Computed values

Calculations on holes in 1T-HfS2 (P-3m1) with r²SCAN + SOC (remark: The undoped crystal's own electrons and holes change the coefficient by 10 μV/K or more up to 10¹⁸ per cm³ at 900 K, and the second set's often at heavier doping and lower temperature too. Those values hang on the gap, and on giving electrons and holes the same relaxation time. r2SCAN usually makes a gap too narrow. HSE06 gives these bands a gap of 1.84 eV) yield a thermopower S with 1e+18 carriers/cm³ at 600 K of 651 μV/K, a thermopower S with 1e+19 carriers/cm³ at 600 K of 453 μV/K, a thermopower S with 1e+20 carriers/cm³ at 600 K of 256 μV/K and a thermopower S with 1e+21 carriers/cm³ at 600 K of 95 μV/K.
With r²SCAN+rVV10, we obtain for orthorhombic As3Cs2 (#69) (remark: has imaginary modes; without LO-TO splitting) a maximum zone-center phonon frequency (no LO-TO splitting) of 291 cm⁻¹.
With r2SCAN meta-GGA, we obtain for Sr2Cu3O5 (Cmmm) (at 300 K) a median mean free path of heat-carrying phonons of 23 nm, a median v_g of heat-carrying phonons of 3.2 km/s and a median relaxation time τ of the heat carriers of 6.0 ps.
Calculations on Ba2PtHfO6 (Fm-3m) with r2SCAN meta-GGA yield a one-dimensional rms displacement of Ba atoms at 298 K of 0.072 Å, a one-dimensional rms displacement of Pt atoms at 298 K of 0.043 Å, a one-dimensional rms displacement of Hf atoms at 298 K of 0.052 Å and a one-dimensional rms displacement of O atoms at 298 K of 0.079 Å.
Calculations on rhombohedral CrMn3Se8 (#166) with DFT (PBEsol) yield an electron-phonon mass enhancement parameter λ of minority-spin carriers of 0.30 and a spin-resolved λ_tr for the minority channel of 0.37.
With r²SCAN+rVV10, we obtain for orthorhombic Cu3NbSe2Te2 (#35) a phonon free energy at 50 K of 27 meV/atom, a phonon free energy at 100 K of 22 meV/atom, a phonon free energy at 200 K of 0.0 meV/atom, a phonon free energy at 298 K of -33 meV/atom, a phonon free energy at 600 K of -179 meV/atom and a phonon free energy at 1000 K of -431 meV/atom.
With HSE06 + SOC, we obtain for InS (P-6m2) an undoped Seebeck coefficient α at 900 K (scattering rate ∝ DOS) of -890 μV/K.
Calculations on holes in TbPO4 (I41/amd) with HSE06 hybrid DFT yield a thermopower S with 1e+18 carriers/cm³ at 600 K of 821 μV/K, a thermopower S with 1e+19 carriers/cm³ at 600 K of 623 μV/K, a thermopower S with 1e+20 carriers/cm³ at 600 K of 427 μV/K and a thermopower S with 1e+21 carriers/cm³ at 600 K of 242 μV/K.
With r²SCAN+rVV10, we obtain for orthorhombic Ba2InLuSe5 (#36) (T = 300 K) a median group velocity of heat-carrying phonons along the direction of highest thermal conductivity of 1.3 km/s and a τ_median of heat carriers along the axis of largest κ of 11 ps.
With HSE06 hybrid DFT, we obtain for CoTa2O6 (P42/mnm) a high-frequency relative permittivity of 4.81, a real part of the refractive index of 2.19, a linear birefringence of 0.080, a below-bandgap Fresnel reflectance of 0.140 and an electronic polarizability α_e of 13.8 Å³ per formula unit.
With r²SCAN+U, we obtain for orthorhombic O10Sr4V3 (#71) (remark: In frozen waves, with the same functional and other k-points, the mode nearest to the one at 581 cm⁻¹ lies at 606, so that frequency is doubtful) an axial strain ε_a (%) at a volume strain of 1% of 0.32, a Δb/b (%) per 1% ΔV/V of 0.35 and a percent change in lattice parameter c per 1% change in volume of 0.34.
With r2SCAN meta-GGA, we obtain for monoclinic H2KO3PS (#8) (T = 300 K) an ω at 50% κ_ph accumulation (100 nm grains) of 67 cm⁻¹ and an ω at 90% κ_ph accumulation (100 nm grains) of 335 cm⁻¹.
Calculations on tetragonal Cl6Fr2V (#139) with r²SCAN+U+rVV10 yield a one-dimensional rms displacement of Fr atoms at 298 K of 0.155 Å, a one-dimensional rms displacement of V atoms at 298 K of 0.141 Å and a one-dimensional rms displacement of Cl atoms at 298 K of 0.157 Å.
Calculations on triclinic lanthanum disilicate (#1) with r2SCAN meta-GGA yield a static k value of 13.3.
Calculations on La2O2(SeO3) (Pc) with r2SCAN meta-GGA (remark: signs depend on the cell's orientation) yield a piezoelectric stress coefficient e11 of 0.93 C/m², a piezoelectric stress coefficient e12 of 1.04 C/m², a piezoelectric stress coefficient e13 of 0.63 C/m², a piezoelectric stress coefficient e15 of 0.32 C/m², a piezoelectric stress coefficient e24 of 0.08 C/m² and a piezoelectric stress coefficient e26 of 0.12 C/m².
With r2SCAN meta-GGA, we obtain for tetragonal silicon disulfide (#122) (remark: without LO-TO splitting) a maximum zone-center phonon frequency (no LO-TO splitting) of 546 cm⁻¹. Measurements on SiS2 (bulk chain structure of edge-sharing tetrahedra, Ibam) find a highest zone-centre phonon of 630 cm⁻¹ (Raman).